DFT results

- ScSbO4 [I-4m2]: r2SCAN mean linear thermal expansion at 300 K in the full quasi-harmonic approximation by r2SCAN 2.7 10⁻⁶/K, share of the positive part of the expansion at 300 K that modes with a negative Grüneisen parameter cancel, by r2SCAN 31 %, ratio of the lattice thermal conductivity to the linear expansion at 300 K in r2SCAN 8.77 MW/m
- AlBS3 [P63]: r2SCAN mean linear thermal expansion at 300 K in the full quasi-harmonic approximation by r2SCAN 6.2 10⁻⁶/K, share of the positive part of the expansion at 300 K that modes with a negative Grüneisen parameter cancel, by r2SCAN 30 %
- MgCu3 [P63/mmc]: r2SCAN mean linear thermal expansion at 300 K in the full quasi-harmonic approximation by r2SCAN 20.5 10⁻⁶/K, share of the positive part of the expansion at 300 K that modes with a negative Grüneisen parameter cancel, by r2SCAN 0.00 %
- AlB2-type MnB2: r2SCAN mean linear thermal expansion at 300 K in the full quasi-harmonic approximation by r2SCAN 8.5 10⁻⁶/K, share of the positive part of the expansion at 300 K that modes with a negative Grüneisen parameter cancel, by r2SCAN 0.00 %; vs experiment: linear thermal expansion coefficient 5.1 10⁻⁶/K (in the basal plane, 300 K, high-temperature X-ray powder diffraction)
- NiSeS [Imma]: r2SCAN+rVV10 mean linear thermal expansion at 300 K in the full quasi-harmonic approximation by r2SCAN 4.8 10⁻⁶/K, share of the positive part of the expansion at 300 K that modes with a negative Grüneisen parameter cancel, by r2SCAN with dispersion forces 4 %
- RhTiSbO6 [P42nm]: r2SCAN mean linear thermal expansion at 300 K in the full quasi-harmonic approximation by r2SCAN 3.9 10⁻⁶/K, share of the positive part of the expansion at 300 K that modes with a negative Grüneisen parameter cancel, by r2SCAN 6 %, ratio of the lattice thermal conductivity to the linear expansion at 300 K in r2SCAN 5.38 MW/m
- schiavinatoite (NbBO4): r2SCAN mean linear thermal expansion at 300 K in the full quasi-harmonic approximation by r2SCAN 3.4 10⁻⁶/K, share of the positive part of the expansion at 300 K that modes with a negative Grüneisen parameter cancel, by r2SCAN 3 %
- Ga3Si6P3N16 [P1]: r2SCAN mean linear thermal expansion at 300 K in the full quasi-harmonic approximation by r2SCAN 1.6 10⁻⁶/K, share of the positive part of the expansion at 300 K that modes with a negative Grüneisen parameter cancel, by r2SCAN 6 %, lowest thermal expansion in any direction at 300 K by r2SCAN 1.1 10⁻⁶/K, highest thermal expansion in any direction at 300 K by r2SCAN 2.0 10⁻⁶/K
- orthorhombic CaZrO3 [Pnma]: r2SCAN mean linear thermal expansion at 300 K in the full quasi-harmonic approximation by r2SCAN 8.7 10⁻⁶/K, share of the positive part of the expansion at 300 K that modes with a negative Grüneisen parameter cancel, by r2SCAN 0.00 %, lowest thermal expansion in any direction at 300 K by r2SCAN 2.1 10⁻⁶/K, highest thermal expansion in any direction at 300 K by r2SCAN 12.6 10⁻⁶/K, spread of the thermal expansion among the three axes at 300 K by r2SCAN 10.6 10⁻⁶/K, thermal expansion along the least expanding axis at 300 K by r2SCAN 2.1 10⁻⁶/K; vs experiment: linear thermal expansion coefficient 10.5 10⁻⁶/K (mean)
- Y2B5 [P21/c]: r2SCAN mean linear thermal expansion at 300 K in the full quasi-harmonic approximation by r2SCAN 5.9 10⁻⁶/K, share of the positive part of the expansion at 300 K that modes with a negative Grüneisen parameter cancel, by r2SCAN 0.00 %, thermal pressure coefficient from 300 to 1000 K by r2SCAN 2.85 MPa/K
- Hf3Ir4Al [P4/mmm]: r2SCAN mean linear thermal expansion at 300 K in the full quasi-harmonic approximation by r2SCAN 7.8 10⁻⁶/K, share of the positive part of the expansion at 300 K that modes with a negative Grüneisen parameter cancel, by r2SCAN 0.00 %
- 2H-CuAlO2 [P63/mmc]: r2SCAN mean linear thermal expansion at 300 K in the full quasi-harmonic approximation by r2SCAN 6.6 10⁻⁶/K, share of the positive part of the expansion at 300 K that modes with a negative Grüneisen parameter cancel, by r2SCAN 0.00 %, ratio of the lattice thermal conductivity to the linear expansion at 300 K in r2SCAN 9.98 MW/m; vs experiment: CuAlO2 (delafossite, R-3m): linear thermal expansion coefficient 11.2 10⁻⁶/K (along a, 298 to 1273 K)
- AlB2-type CrB2: r2SCAN mean linear thermal expansion at 300 K in the full quasi-harmonic approximation by r2SCAN 6.9 10⁻⁶/K, share of the positive part of the expansion at 300 K that modes with a negative Grüneisen parameter cancel, by r2SCAN 0.00 %; vs experiment: linear thermal expansion coefficient 10.5 10⁻⁶/K (hexagonal)
- CmO2 [Fm-3m]: r2SCAN mean linear thermal expansion at 300 K in the full quasi-harmonic approximation by r2SCAN 12.0 10⁻⁶/K, share of the positive part of the expansion at 300 K that modes with a negative Grüneisen parameter cancel, by r2SCAN 0.00 %, mismatch of the mean linear thermal expansion from 300 to 1000 K with 11 × 10⁻⁶/K by r2SCAN 1.5 10⁻⁶/K
- Zn2SiO4 phase II: r2SCAN mean linear thermal expansion at 300 K in the full quasi-harmonic approximation by r2SCAN 2.3 10⁻⁶/K, share of the positive part of the expansion at 300 K that modes with a negative Grüneisen parameter cancel, by r2SCAN 38 %, ratio of the lattice thermal conductivity to the linear expansion at 300 K in r2SCAN 4.64 MW/m; vs experiment: Zn2SiO4 (R-3): linear thermal expansion coefficient 3.2 10⁻⁶/K (ceramic, 293 to 1273 K)
- ScNi [Pm-3m]: r2SCAN mean linear thermal expansion at 300 K in the full quasi-harmonic approximation by r2SCAN 12.7 10⁻⁶/K, share of the positive part of the expansion at 300 K that modes with a negative Grüneisen parameter cancel, by r2SCAN 0.00 %, estimated high-temperature thermal pressure coefficient by r2SCAN 4.25 MPa/K
- Li4CuGa2 [R-3m]: r2SCAN mean linear thermal expansion at 300 K in the full quasi-harmonic approximation by r2SCAN 31.8 10⁻⁶/K, share of the positive part of the expansion at 300 K that modes with a negative Grüneisen parameter cancel, by r2SCAN 0.00 %, product of Young's modulus and the square of r2SCAN's mean linear expansion at 300 K 63.5 J/(m³ K²)
- MgZr(BO3)2 [R-3]: r2SCAN mean linear thermal expansion at 300 K in the full quasi-harmonic approximation by r2SCAN 6.6 10⁻⁶/K, share of the positive part of the expansion at 300 K that modes with a negative Grüneisen parameter cancel, by r2SCAN 3 %, ratio of the lattice thermal conductivity to the linear expansion at 300 K in r2SCAN 1.43 MW/m
- GaAsO4 [Cmmm]: r2SCAN mean linear thermal expansion at 300 K in the full quasi-harmonic approximation by r2SCAN 8.7 10⁻⁶/K, share of the positive part of the expansion at 300 K that modes with a negative Grüneisen parameter cancel, by r2SCAN 0.00 %, ratio of the lattice thermal conductivity to the linear expansion at 300 K in r2SCAN 3.78 MW/m
- BaLa2O2F4 [I4/mmm]: r2SCAN mean linear thermal expansion at 300 K in the full quasi-harmonic approximation by r2SCAN 17.2 10⁻⁶/K, share of the positive part of the expansion at 300 K that modes with a negative Grüneisen parameter cancel, by r2SCAN 0.00 %, mismatch between 17 × 10⁻⁶/K and the mean linear thermal expansion at 300 K by r2SCAN 1.6 10⁻⁶/K